Computed values

HSE06 gives monoclinic Al2CdMg2BaGe2O10F2 (C2) an average volume per atom of 13.3 Å^3/atom. HSE06 predicts that LaAlN2 (I-42d) has a total magnetic moment per atom of 0.00 μB per atom. r2SCAN+rVV10 predicts that 2H-VSe2 has an enthalpy of formation of -0.85 eV atom⁻¹. r2SCAN predicts that monoclinic Ni2GeSi (P2_1/m) (slab: large) (remark: −1.04 eV on another face) has a DFT-r2SCAN adsorption energy of atomic chlorine of -1.55 eV. r2SCAN+rVV10 predicts that monoclinic W5TiNaSi12N24 (Pm) has an average volume per atom of 11.2 Å^3/atom. r2SCAN+rVV10 predicts that orthorhombic PdNbTe5 (Pnma) has an enthalpy of formation of -0.41 eV atom⁻¹. r2SCAN+rVV10 gives orthorhombic InCuBaS3 (Pmn2_1) a total magnetic moment per atom of 0.00 μB per atom. r2SCAN predicts that the (100) surface of Sc2ZrTaReOs3 (Pmm2) has a surface energy γ of 2.60 J/m². DD-r2SCANH with spin-orbit coupling predicts that hexagonal CuKTe (P6_3/mmc) has a calculated energy gap of 1.83 eV. r2SCAN gives the (111) facet of cubic MgCs6Ge8 (Pa-3) an ionisation energy of 2.32 eV. HSE06 predicts that cubic RuTe2 (Pa-3) has a calculated energy gap of 0.70 eV. As measured, RuTe2 (Pa-3) has a band gap of 0.39 eV (single crystal, optical absorption). r2SCAN+rVV10 predicts that triclinic Mo2Hg2O7 (P-1) has a shear modulus of 29 GPa and a Young's modulus E of 75 GPa.